Calculated properties

Q: What does r²SCAN give for YTaAg2Cu8 (space group R3m) (+2% biaxial strain in the (0001) plane)?
A: The strain normal to the (0001) plane is -1.551 %.

Q: What does PET-OMat-S (machine-learned potential) give for orthorhombic W2MoCrC4 (space group Pmm2, no. 25) (Pmm2 chemical order, 44% hetero-pairs)?
A: The volume is 10 Å³/atom.

Task: estimate the r2SCAN+rVV10 result for cubic manganese monogermanide (space group P213, no. 198).
Answer: largest spin moment on one atom 2.727 μB
When it is measured, the ordered moment is 1.81 μB (for Mn, in a model of a helix of constant moment, at 1.8 K, by neutron diffraction, on a powder).

Q: What does LDA give for cubic titanium trialuminide?
A: The density of states within about 0.2 eV of the Fermi level is 0.586 states/eV per atom.